Calculated properties

C$_{29}$H$_{23}$OP (Cc), pressure: 2 GPa by rVV10 (remark: doubtful) => effective mass of electrons 4.53 m₀
Nb$_{6}$AgAu$_{3}$ (Amm2) by PET-OMat-S (machine-learned potential) => bulk modulus B$_{0}$ 157 GPa
NaRhF6 (R-3), +0.5% biaxial strain in the (0001) plane by DFT-r2SCAN => cell parameter along the c axis 14.60 Å, mean distance to the closest neighbouring atom 1.921 Å, shortest Na–X distance (X in the first shell) 2.267 Å, longest center-to-vertex distance in the Na coordination polyhedron 2.267 Å, strain perpendicular to the (0001) plane -0.366 % [measured: unstrained NaRhF6 (R-3): a = 5.24, c = 14.62 Å (powder XRD)]
Ti$_{5}$Pt$_{4}$NiGe$_{5}$ (R3m), pressure: 6 GPa by revTPSS => effective mass of electrons 1.95 m₀
TaTiAlMo$_{5}$ (I4mm) by DFT-HSE06 => computed bandgap 0.00 eV
Pt$_{5}$S$_{2}$Se$_{4}$Te$_{4}$ (P3m1) by HSE06+D3(BJ) (remark: doubtful: it includes the strain energy of another functional's geometry) => formation enthalpy -0.42 eV atom⁻¹
PdSiTe (Pca2$_{1}$), (100) biaxial strain, ε = +3% by DFT-r2SCAN => longest center-to-vertex distance in the Te coordination polyhedron 2.940 Å, strain perpendicular to the (100) plane -1.706 %
MgCd$_{2}$SSe$_{2}$ (Cm) by DFT-HSE06 => bulk modulus B$_{0}$ 53 GPa
NiAgIn$_{4}$ (P4/mmm) by DFT (LDA) (remark: doubtful: it includes the strain energy of another functional's geometry) => formation enthalpy -0.11 eV atom⁻¹
Co$_{2}$Pt$_{2}$NiAl (C2/m), -3% uniaxial strain parallel to [001] by DFT-r2SCAN (remark: doubtful: the cells may be in different spin or electronic states, so their differences needn't come from the stated change) => DOS within ~0.2 eV of E$_{F}$ 0.785 states/eV per atom, spin polarization near E$_{F}$ -56.16 %, largest single-site spin moment (m$_{max}$) 1.864 Bohr magnetons
Sr3Ga3Ge2TaO14 (P321) by DFT-PBEsol => static dielectric constant κ 16.0
WFe$_{2}$Ni (P4/mmm) by DFT-PBEsol => DOS within ~0.2 eV of E$_{F}$ 0.901 states/eV per atom, average Fermi velocity 2.486 10⁵ m/s, spin polarization near E$_{F}$ -27.12 %, Voigt–Reuss–Hill shear modulus 124.3 GPa, Young's modulus (Voigt–Reuss–Hill average) 317.8 GPa, elastic stiffness c11 392.4 GPa
Sc$_{2}$VPO$_{8}$ (I$\bar{4}$m2), pressure: 3 GPa by DFT-HSE06 => ΔV/V -1.782 %
ScTiTa$_{2}$O$_{8}$ (P2), at the lattice parameters of LuScTa$_{2}$O$_{8}$ by DFT-HSE06 => computed bandgap 2.46 eV
Ba$_{4}$Sr$_{3}$MgGe$_{4}$ (Pm), (001) biaxial strain, ε = +0.75% by DFT-r2SCAN => total energy per atom referenced to zero strain 0.467 meV/atom, average in-plane stress (σ$_{xx}$ + σ$_{yy}$)/2 (tensile > 0) 0.335 GPa
Ti$_{7}$Mo$_{6}$ (R$\bar{3}$m) by SevenNet-l3i5 (machine-learned potential) => formation enthalpy -0.06 eV atom⁻¹